{"compound": "MoI2", "space_group": "No. 64", "expt.": "volume 34.64 Å³/atom (diffraction)", "method": "DFT (r2SCAN)", "volume [Å³/atom]": 37.9}
{"compound": "C14 ZrAl2", "space_group": "P63/mmc", "method": "MACE-MPA-0 (a learned potential that was trained on PBE), at its own relaxed structure and not DFT's", "volume [Å³/atom]": 17.7}
{"compound": "CoPdO2 delafossite", "method": "BEEF-vdW", "volume [Å³/atom]": 10.8}
{"compound": "Na3WO4Cl", "space_group": "No. 129", "expt.": "volume 16.83 Å³/atom (293 K, diffraction)", "method": "DFT (PBE)", "volume [Å³/atom]": 17.4}
{"compound": "Ba2CuTeO6", "space_group": "No. 12", "expt.": "Ba2CuTeO6 (I4/m): volume 13.50 Å³/atom (diffraction)", "method": "HSE06+D3", "volume [Å³/atom]": 13.7}
{"compound": "hexagonal La2O2S", "space_group": "P-3m1", "expt.": "volume 19.70 Å³/atom (diffraction)", "method": "LAK", "volume [Å³/atom]": 20.4}
{"compound": "zinc-blende BeTe", "method": "DFT (r2SCAN)", "volume [Å³/atom]": 22.8}
{"compound": "GdFe3(BO3)4", "space_group": "No. 155", "expt.": "volume 9.87 Å³/atom (297 K, diffraction)", "method": "B3LYP", "volume [Å³/atom]": 10.2}
{"compound": "CaBi2", "space_group": "Cmcm", "expt.": "volume 30.82 Å³/atom (diffraction)", "method": "HSE06+D3", "volume [Å³/atom]": 28.5}
{"compound": "Th3Si2", "space_group": "P4/mbm", "expt.": "volume 25.50 Å³/atom (diffraction)", "method": "DFT (LDA)", "volume [Å³/atom]": 24.3}
{"compound": "TmFeO3", "space_group": "Pnma", "expt.": "volume 11.10 Å³/atom (diffraction)", "method": "PBE0", "volume [Å³/atom]": 10.9}
{"compound": "LaIr3", "space_group": "No. 166", "method": "DFT (PBEsol)", "volume [Å³/atom]": 18.1}
{"compound": "YNiAl", "space_group": "No. 189", "method": "optB86b-vdW", "volume [Å³/atom]": 17.9}
{"compound": "hexagonal close-packed Tb", "expt.": "volume 32.13 Å³/atom (diffraction)", "method": "DFT (PBE)", "volume [Å³/atom]": 32.5}
{"compound": "InBr3", "space_group": "C2/m", "expt.": "volume 30.33 Å³/atom (diffraction)", "method": "revTPSS", "remark": "it relaxed far from the starting structure", "volume [Å³/atom]": 40.4}
{"compound": "Cs2HfF6", "space_group": "No. 164", "expt.": "volume 19.65 Å³/atom (diffraction)", "method": "optB86b-vdW", "volume [Å³/atom]": 19.4}
{"compound": "NdFeO3", "space_group": "No. 62", "expt.": "volume 11.82 Å³/atom (293 K, diffraction)", "method": "PBE+D3", "volume [Å³/atom]": 11.9}
{"compound": "Na2Te", "space_group": "No. 225", "expt.": "volume 32.60 Å³/atom (diffraction)", "method": "r2SCAN+D3", "volume [Å³/atom]": 31.2}
{"compound": "CoSb3", "space_group": "No. 204", "expt.": "volume 23.05 Å³/atom (diffraction)", "method": "DFT (PBEsol)", "volume [Å³/atom]": 22.7}
{"compound": "hexagonal P4O10", "space_group": "No. 161", "expt.": "volume 14.48 Å³/atom (diffraction)", "method": "hybrid DFT (HSE06)", "volume [Å³/atom]": 18.3}
{"compound": "In4Te3", "space_group": "No. 58", "expt.": "volume 31.62 Å³/atom (diffraction)", "method": "LAK", "remark": "it relaxed far from the starting structure", "volume [Å³/atom]": 37.6}
{"compound": "vacancy-ordered double perovskite Rb2TeBr6", "space_group": "Fm-3m", "method": "r2SCAN0", "volume [Å³/atom]": 35.4}
{"compound": "chalcopyrite CuAlSe2", "space_group": "No. 122", "expt.": "volume 21.54 Å³/atom (diffraction)", "method": "rVV10", "volume [Å³/atom]": 22.7}
{"compound": "Na2ZnSn2S6", "space_group": "No. 43", "expt.": "volume 25.28 Å³/atom (293 K, diffraction)", "method": "r2SCAN0", "volume [Å³/atom]": 25.6}